Calculated properties

In experiments on unstrained Ir (Fm-3m), the volume is 14.15 Å³/atom (diffraction). At the GFN1-xTB (tight binding) level, fcc Ir (space group Fm-3m) (+2.4% uniaxial strain along [001]) shows a cell volume per atom of 15 Å3/atom.
According to GGA-PBE, B3 AlP (+1% biaxial strain in the (001) plane) has a directionally averaged hole effective mass (harmonic mean) of 0.350 m0.
As measured, RuAl (Pm-3m) has a formation enthalpy of -120 kJ/mol. According to LDA, B2 RuAl (space group Pm-3m) has a formation energy per atom of -0.7 eV atom⁻¹.
According to GGA-PBEsol, HfRuPtSi₂ (space group I-4m2) has a near-Fermi-level density of states (DOS, window half-width ≈ 0.2 eV) of 0.352 states/eV per atom, a G_VRH of 93.33 GPa, a VRH-averaged elastic modulus E of 244.4 GPa, a single-crystal elastic constant C11 of 324.9 GPa, a single-crystal elastic constant C12 of 163.7 GPa and a single-crystal elastic constant C13 of 142.7 GPa.
In the lab, CdS (P63mc) shows a volume of 25.12 Å³/atom (diffraction). At the AM05 level, wurtzite CdS (space group P63mc) shows a cell volume per atom of 25 Å3/atom.
At the GW (G0W0 from PBEsol) level, CaMg2Sb2 (space group P-3m1) (-1.5% biaxial strain in the (0001) plane) shows a calculated Eg^dir of 2.346 eV.
At the PBEsol+D3 level, antiperovskite K₃AuO (-0.5% biaxial strain in the (001) plane) shows a calculated E_gap of 0.3 eV.
At the r²SCAN level, Pd₂AgSn (space group P-6m2) shows a basal-plane resistivity scaling figure of merit (ρ0λ) of 11.86 10⁻¹⁶ Ω m² and a c-axis resistivity scaling figure of merit (ρ0λ) of 16.30 10⁻¹⁶ Ω m².